At the EAM (force field) level, Co₂NiAg₃ (P3m1) (+1% biaxial strain in the (0001) plane) shows an average volume per atom of 14.5 Å3/atom. According to HSE03, WRu8 (I4/mmm) has an average volume per atom of 13.6 Å3/atom. According to PET-OMat-S (machine-learned potential), TaTiW2Co8 (P3m1) has an average volume per atom of 12.2 Å3/atom. At the PET-MAD-S 1.6 (machine-learned potential) level, CsCl-type CaCd shows an average volume per atom of 27.7 Å3/atom. At the rVV10 level, C18H10Cl2 (P-1) (at 6 GPa) (remark: doubtful: the cell isn't fully relaxed) shows an average volume per atom of 8.5 Å3/atom. In experiments on C18H10Cl2 (P-1) at ambient pressure, the volume is 10.80 Å³/atom (293 K, diffraction). According to rSCAN, Ag3AsSe4 (P-43m) has an average volume per atom of 26.1 Å3/atom. According to MACE-MPA-0 (machine-learned potential), BaAl4O7 (C2/c) (+1.2% uniaxial strain along [001]) has an average volume per atom of 14.4 Å3/atom. At the r2SCAN+D3(BJ) level, Sb4TeSe3Br4 (P3m1) shows an average volume per atom of 30.9 Å3/atom. According to rev-vdW-DF2, Ti₃ZrS₃Se₅ (Cm) (at 8 GPa) has an average volume per atom of 18.6 Å3/atom. At the r2SCAN meta-GGA level, SnGe4S5 (Immm) shows an average volume per atom of 20.6 Å3/atom. According to GGA-PBEsol, Sc₄NiAu₂Ga (R3̄m) has an average volume per atom of 17.9 Å3/atom. At the PET-OMat-S+D3(BJ) (machine-learned potential) level, dry ice (CO₂) shows an average volume per atom of 15.3 Å3/atom. Measurements on CO2 (Pa-3) find a volume of 14.82 Å³/atom (150 K, diffraction). According to GGA-PBEsol, Ba2GaNbO6 (Fm-3m) has an average volume per atom of 12.9 Å3/atom. According to GGA-PBEsol, Ca₃MgZn₂N₂Sb₂ (Pm) has an average volume per atom of 20.0 Å3/atom. According to r2SCAN meta-GGA, CeGa (R-3m) has an average volume per atom of 21.5 Å3/atom. According to GFN1-xTB (tight binding), NbTiMoS₆ (P3m1) (-1% biaxial strain in the (0001) plane) (remark: doubtful: it relaxed to a cell whose proportions differ from the given one's by over 8%) has an average volume per atom of 16.4 Å3/atom. At the GGA-PBEsol level, Pb₆SSeTe₄ (Cm) (-1% biaxial strain in the (100) plane) shows an average volume per atom of 30.7 Å3/atom. According to PET-OMat-S (machine-learned potential), Pt4GeSi (P4/mmm) has an average volume per atom of 16.4 Å3/atom. According to HSE06 hybrid DFT, BaGa (P-1) has an average volume per atom of 34.0 Å3/atom. At the PET-OMat-S (machine-learned potential) level, Ba2FeH6 (Fm-3m) shows an average volume per atom of 13.8 Å3/atom. According to SevenNet-l3i5 (machine-learned potential), MoFe₂Pt (I4̄m2) has an average volume per atom of 13.7 Å3/atom. At the PET-OMat-S (machine-learned potential) level, Co₂NiCu₂ (C2/m) shows an average volume per atom of 11.2 Å3/atom. According to mBEEF, theta-Al2O3 (C2/m) has an average volume per atom of 9.3 Å3/atom. Measurements on Al2O3 (C2/m) find a volume of 9.37 Å³/atom (diffraction). At the rev-vdW-DF2 level, PtNb₂Se₆ (C2/m) (at 1 GPa) shows an average volume per atom of 21.4 Å3/atom. At the r2SCAN meta-GGA level, PbGe₈C (R3m) shows an average volume per atom of 22.3 Å3/atom. According to r2SCAN meta-GGA, CaSO (Imm2) has an average volume per atom of 18.2 Å3/atom. At the r2SCAN meta-GGA level, FePt₂Mn₆ (C2/m) (remark: not the ground state) shows an average volume per atom of 14.9 Å3/atom. According to OFR2, NaLiCuF₆ (P3̄1c) has an average volume per atom of 11.6 Å3/atom. According to GGA-PBEsol, RuPt₂Ni₂Ga₅ (P4mm) has an average volume per atom of 13.3 Å3/atom. At the GGA-PBEsol level, Al₇PSb₆ (I4̄m2) shows an average volume per atom of 27.8 Å3/atom. At the MACE-MPA-0 (machine-learned potential) level, Sb₃Te₃O (P6₃/m) shows an average volume per atom of 30.9 Å3/atom. According to AM05, MoNi₅Al₄ (P4/mmm) has an average volume per atom of 11.9 Å3/atom.